Nb₃MoCN₂ (Immm) | HSE06 hybrid DFT | ΔH_f: -0.83 eV/atom
BaLaNO (R3m), biaxially strained by +1.5% in the (10-10) plane, cell otherwise fixed | HSE06 hybrid DFT (remark: without LO-TO splitting) | highest optical phonon frequency at Γ: 446 cm⁻¹
Nb₃Ir₂NiZnAl₂ (Amm2) | DFT (PBEsol) | N(E) within ~0.2 eV of E_F: 0.465 states/eV per atom | VRH shear modulus G: 93.36 GPa | polycrystalline Young's modulus (Hill): 244.0 GPa | ν_VRH: 0.306 | longitudinal acoustic velocity (polycrystalline average): 5.665 km s⁻¹ | v_t (polycrystal): 2.992 km s⁻¹
Li₃AuSe₂ (R-3c) | r2SCAN meta-GGA | total (electronic + ionic) dielectric constant: 11.3
MnGaGe (P4/nmm), -2.4% biaxial strain parallel to (100) | rVV10 | net magnetization: 0.59 μB/atom [experiment: unstrained MnGaGe (P4/nmm): net moment 0.553 μB/atom (at 4.2 K, from the saturation magnetisation)]
Cd₂MnI₂Cl₄ (C2/m) | MS2 (remark: doubtful: it includes the strain energy of another functional's geometry) | ΔH_f: -1.01 eV/atom
CaY₂Pt₃ (P4/mmm), with the lattice vectors of CaSc₂Pt₃ | DFT (PBEsol) | phonon-induced electrical resistivity parallel to the basal plane at 300 K: 6.837 μΩ·cm | c-axis resistivity due to electron-phonon scattering at 300 K: 6.819 μΩ·cm | λ: 0.234 | average distance an electron travels between collisions at 300 K: 15.07 nm
YSeO (Cmce) | HSE06 hybrid DFT | theoretical lowest direct band-gap energy E_dir: 2.249 eV | hole conductivity effective mass (directional harmonic mean): 0.376 mₑ | VRH shear modulus G: 49.26 GPa | polycrystalline Young's modulus (Hill): 127.2 GPa | ν_VRH: 0.291 | longitudinal acoustic velocity (polycrystalline average): 5.424 km s⁻¹
Sc7GaN8 (I4/mmm) | DFT (PBEsol) | VRH shear modulus G: 156.0 GPa | polycrystalline Young's modulus (Hill): 375.6 GPa | single-crystal elastic constant C11: 404.0 GPa | single-crystal elastic constant C12: 109.1 GPa | single-crystal elastic constant C13: 118.7 GPa | single-crystal elastic constant C33: 401.2 GPa
LuRhH₆ (R-3m) | HSE06 hybrid DFT | volume: 7.9 Å^3/atom
BaPt2 (Fd-3m) | r2SCAN meta-GGA | N(E) within ~0.2 eV of E_F: 0.506 states/eV per atom | intraband plasma frequency ω_p (isotropic average): 3.374 eV | ⟨ρλ⟩ (orientational average): 20.57 10⁻¹⁶ Ω m²
ordered Hf₀.₂₅Zr₀.₇₅F₂ (R3m) | HSE06+D3 | theoretical bandgap: 2.38 eV